Simulation summary

MACE-MPA-0 (machine-learned potential) predicts that KOs2S6 (space group Fd-3m) has a ΔEf of -0.16 eV/atom.
rev-vdW-DF2 gives orthorhombic ordered Al0.5In0.5N (space group Pmma, No. 51) a ΔEf of -0.24 eV/atom.
DFT-PBEsol gives tetragonal Ta2SrAg2Te7 (space group I4/mmm, No. 139) a ΔEf of -0.17 eV/atom.
SevenNet-l3i5 (machine-learned potential) predicts that trigonal ordered Sn0.375Ge0.375Si0.25 (space group P3m1, No. 156) has a ΔEf of 0.10 eV/atom.
DFT-PBEsol predicts that a sheet of MoTaTe4 (remark: doubtful: it includes the strain energy of another functional's geometry) has a ΔEf of -0.25 eV/atom.
revPBE predicts that ε-TiH2 (space group I4/mmm) (remark: doubtful: it includes the strain energy of another functional's geometry) has a ΔEf of -0.39 eV/atom. When it is measured, the formation enthalpy is -144 kJ/mol, or -0.499 eV per atom (the most negative of five values that differ by 15%).
DFT-r2SCAN predicts that orthorhombic TaVO4 (space group Cmc2_1, No. 36) has a ΔEf of -2.76 eV/atom.
DFT-PBE gives rhombohedral NiCuTe2 (space group R-3m, No. 166) (remark: doubtful: it includes the strain energy of another functional's geometry) a ΔEf of -0.03 eV/atom.
DFT-r2SCAN predicts that cubic TiMnLa2O6 (space group Fm-3m, No. 225) (remark: doubtful) has a ΔEf of -3.22 eV/atom.
MACE-MPA-0 (machine-learned potential) gives orthorhombic SnGe2SiO8 (space group Cmmm, No. 65) a ΔEf of -1.99 eV/atom.
DFT-PBE predicts that NiRhCuAl (space group F-43m) has a ΔEf of -0.35 eV/atom.
PET-OMAD-S (machine-learned potential) gives Zn2SSe (space group Cm) a ΔEf of -0.74 eV/atom.